First-principles data

## In2GaAlAs4 in R3m, neutral antisite Ga on the Al sublattice (Ga_Al), 32 atoms per supercell
DFT-HSE06 results
calculated max. energy gap near EF: 0.737 eV
calculated HOMO-LUMO gap: 0.737 eV

## post-perovskite MgGeO3 in Cmcm, In substituting for Ge, 25% In
DFT-HSE06 results
calculated max. energy gap near EF: 3.123 eV
calculated HOMO-LUMO gap: 0.000 eV
net μ_spin per cell: 1 Bohr magnetons
highest spin moment of any atom: 0.216 Bohr magnetons
lab value: undoped MgGeO3 (Pbca): optical gap = 5.68 eV (polycrystal, 295 K, diffuse reflectance)

## PdSnF6 in R-3m
DFT-HSE06 results
atomic volume: 13.3 Å³/atom

## Zr7C2N5 in P-1, S at the N position (S_N) (site 1 of 3), substituted fraction x = 1/10
SOGGA results
remark: doubtful: it includes the strain energy of another functional's geometry
ΔE_sub: 1.93 eV

## V2CoPd in P4/mmm
SG4 results
density of states within about 0.4 eV of the Fermi energy: 1.101 states/eV per atom

## Sr2CaSnTe4 in P2/m, Pb at the Sn position (Pb_Sn), substituted fraction x = 1/4
r2SCAN+rVV10 results
ΔE_sub: -0.55 eV

## TiGa3O6 in R3
rMS-RPBEl results
remark: doubtful: it includes the strain energy of another functional's geometry
enthalpy of formation: -1.88 eV per atom

## MgCu2SiSe4(100) in I-42m, 11.3 Å thick
DFT-HSE06 results
electron affinity (EA): 4.50 eV